DFT results

Formula & Symmetry & System & Functional & Remark & Result & observed \\
\hline
Ag$_{3}$Pt$_{5}$ & Amm2 & - & MACE-MPA-0 (machine-learned potential) & without LO-TO splitting & highest phonon wavenumber at q = 0 (without LO–TO splitting) 179 cm^-1 & - \\
TaMo7 & P4/mmm & - & GGA-PBEsol & - & V/N 15.6 Å³/atom & - \\
PtH2Br2 & Cmmm & - & TASK & - & density of states N(E) averaged over approximately E$_{F}$ ± 0.2 eV 0.147 states/eV per atom & - \\
AlB$_{4}$N$_{5}$ & Imm2 & (001) plane strained biaxially by -1% & r²SCAN & - & wavenumber of the lowest-lying optical phonon at the Brillouin zone centre (negative if imaginary) 303.0 cm^-1; κ$_{l}$,avg (300 K) 211.1 W/m·K; isotopically pure lattice thermal conductivity κ$_{pure}$ at room temperature, averaged over x, y and z 243.0 W/m·K & - \\
CsMgN3O6 & R3 & - & r2SCAN+D4 & without LO-TO splitting & highest phonon wavenumber at q = 0 (without LO–TO splitting) 1421 cm^-1 & - \\
Nb3IrPt2 & P4/mmm & - & HSE06 & - & K$_{0}$ 264 GPa & - \\
Cs2ZrBr5I & I4mm & - & HSE06 & - & wavenumber of the lowest-lying optical phonon at the Brillouin zone centre (negative if imaginary) 14.10 cm^-1 & - \\
Al$_{3}$NO$_{3}$ & R$\bar{3}$m & - & PET-OMAD-S (machine-learned potential) & - & V/N 9.2 Å³/atom & - \\
ordered Sc$_{0.5}$Al$_{0.5}$N & I4$_{1}$/amd & - & r²SCAN & - & V/N 10.0 Å³/atom & - \\
KLi$_{2}$Sb & Amm2 & - & GGA-PBEsol & - & average electron effective mass 0.20 m₀ & - \\
antifluorite distrontium silicide & - & (001) plane strained biaxially by -1.6% & CHGNet 0.3.0 (machine-learned potential) & - & V/N 35.9 Å³/atom & unstrained Sr2Si (Pnma): volume = 33.35 Å³/atom (diffraction) \\
SrMg2Ti2O7 & Imm2 & -3% uniaxial strain along [100] & r²SCAN & - & V/N 11.1 Å³/atom & - \\